β-Cl3CrRb was studied in HSE06 hybrid DFT (remark: not the ground state), where its net moment equals 0.80 μB/atom.
O3SrTi (100) (No. 11) (16.1 Å slab) was studied in HSE06 hybrid DFT, where its computed band gap equals 4.86 eV. Measurements on bulk O3SrTi (cubic perovskite) find a band gap of 3.25 eV (indirect).
Na substituting for Nb (Na_Nb) in cubic CNb (on 1 of 16 sublattice sites) was studied in r2SCAN meta-GGA, where its lattice constant a equals 4.487 Å, its mean distance from the doped site to its 6 nearest neighbours equals 2.302 Å and its change in volume per atom equals 0.382 %.
Within GFN1-xTB (tight binding), C3Ge4Si (No. 121) is found to have a shear modulus (Hill average) of 67.97 GPa, a Young's modulus (Hill average) of 172.3 GPa, an elastic constant C11 of 192.2 GPa, an elastic constant C12 of 86.47 GPa, an elastic constant C13 of 90.32 GPa and an elastic constant C33 of 193.9 GPa.
CuMnS6Sn2 (No. 6) was studied in rev-vdW-DF2, where its mean distance from Cu to its 4 nearest neighbours equals 2.357 Å and its mean distance from Mn to its 4 nearest neighbours equals 2.398 Å.
AgAl7 (11-20) (No. 166) (4.3 Å slab) was studied in HSEsol, where its density of states within about 0.2 eV of the Fermi level equals 0.338 states/eV per atom.
Within WC, In substituting for Ag (In_Ag) (4-fold site) in Ag3Al4Sr2Zn (No. 21) (on 1 of 9 sublattice sites) is found to have a density of states within about 0.4 eV of the Fermi level of 0.456 states/eV per atom.
Within HSE06 hybrid DFT, As3Ga4InP2 (No. 119) is found to have a computed band gap of 1.43 eV.
D019 Co3Mo was studied in PBEsol+DMFT, where its largest lasting moment of a d shell in the paramagnet equals 0.245 μB and its largest instantaneous moment of a d shell equals 1.765 μB.
Within r2SCAN meta-GGA, KO5RuSr2 (100) (No. 71) (7.7 Å slab) (remark: not the ground state) is found to have a mean distance to the nearest neighbour of 2.127 Å, a distance between the film's outermost nuclei of 6.288 Å and a shortest distance between two atoms of 1.856 Å.
Within r2SCAN meta-GGA, Cl substituting for N in Hf2Zr2CN (Cmmm) (1 in 4) is found to have a substitution energy of 2.89 eV.
Within vdW-DF-C09, a (010) film of Sr4RhAg (about 14 Å thick (on the ordered crystal's own axes)) is found to have a density of states within about 0.2 eV of the Fermi level of 0.591 states/eV per atom.
Within vdW-DF3-opt1, Te substituting for S in HgZnC4N4S4 (P1) (1 in 8) (remark: doubtful: it relaxed to a cell whose proportions differ from the given one's by over 8%) is found to have a substitution energy of 1.00 eV.
CaMnP2Rh (100) (No. 119) (5.9 Å slab) was studied in DFT (PBEsol) (remark: doubtful), where its net moment equals 0.21 μB/atom.
AlC2Nb4P (No. 187) was studied in SevenNet-0 (machine-learned potential), where its lowest optical phonon at the zone centre (negative if imaginary) equals 71.82 cm⁻¹.
Within HISS, N2TeZr2 (No. 194) is found to have a density of states within about 0.2 eV of the Fermi level of 0.035 states/eV per atom.
Ca4In5Y (No. 123) was studied in DFT (PBEsol) (remark: without LO-TO splitting), where its top optical phonon equals 185 cm-1.
Within HSE06 hybrid DFT, Si substituting for N (Si_N) (next to 3 Mg and 2 Ta) in Mg2N3Ta (No. 15) (on 1 of 24 sublattice sites) is found to have a computed gap between filled and empty levels of 0.885 eV, a net spin moment of the cell of 1 μB and a largest spin moment on one atom of 0.114 μB.
Ba substituting for Sr in Sr2AgCu3Sb4 (C222) (1 in 6) was studied in BEEF-vdW (remark: doubtful: it includes the strain energy of another functional's geometry), where its substitution energy equals -0.27 eV.
As substituting for Te (As_Te) (3-fold site) in rhombohedral Bi2Te3 (on 1 of 21 sublattice sites) was studied in r2SCAN meta-GGA, where its computed widest gap near the Fermi level equals 0.631 eV and its computed gap between filled and empty levels equals 0.000 eV. In experiments on undoped Bi2Te3 (rhombohedral tetradymite, R-3m), the band gap is 0.13 eV (earlier experiments).
The (10-11) surface of Hf3N2 (R-3c) (4.6 Å film) was studied in DFT-LDA, where its computed band gap equals 0.00 eV.
Within MACE-MPA-0 (machine-learned potential), the neutral Cu vacancy (V_Cu) (site 3 of 5) in AgCu9 (No. 65) (Cu-rich environment, 50 atoms per supercell) is found to have a defect formation energy of 0.93 eV.
Within HSE12s, Mo substituting for Zr (7-fold site) in Zr3CoSi3 (C2/m) (1 in 18) is found to have a density of states within about 0.4 eV of the Fermi level of 0.371 states/eV per atom.
Within optB88-vdW, W substituting for Cr (W_Cr) in β-Cr2N (on 1 of 18 sublattice sites) is found to have a density of states within about 0.4 eV of the Fermi level of 1.079 states/eV per atom.
Within r2SCAN meta-GGA, Ge3Mg8O16Si (No. 6) is found to have a mean electron mass of 0.42 m_e.
In2N4ScY (No. 12) was studied in HSE06 hybrid DFT (remark: doubtful: it includes the strain energy of another functional's geometry), where its energy of formation equals -0.86 eV/atom.
Within HSE06 hybrid DFT, Ba5Mg (100) (No. 12) (13.6 Å slab) (remark: doubtful: it includes the strain energy of another functional's geometry) is found to have a surface energy of 0.30 J/m2.
Within r2SCAN meta-GGA, InPt6Sc (No. 123) is found to have a density of states within about 0.4 eV of the Fermi level of 0.585 states/eV per atom.
Within r2SCAN meta-GGA, As substituting for Si in Ca2Ir3Si (R-3m) (1 in 4) is found to have a density of states within about 0.4 eV of the Fermi level of 0.571 states/eV per atom.
Within HSE06 hybrid DFT, Br6MgMn (No. 2) is found to have a largest spin moment on one atom of 3.676 μB.
The neutral Cd vacancy (V_Cd) (site 2 of 4) in Cd4S6SeZn3 (No. 160) (42-atom host supercell) was studied in GAM (remark: doubtful: the moment doesn't fit the electron count, so bands are partly filled on this k-mesh), where its net spin moment of the cell equals 0.535 μB and its largest spin moment on one atom equals 0.092 μB.
Within DFT (PBEsol), AuMoZr2 (No. 123) is found to have a lowest optical phonon at the zone centre (negative if imaginary) of 104.4 cm⁻¹.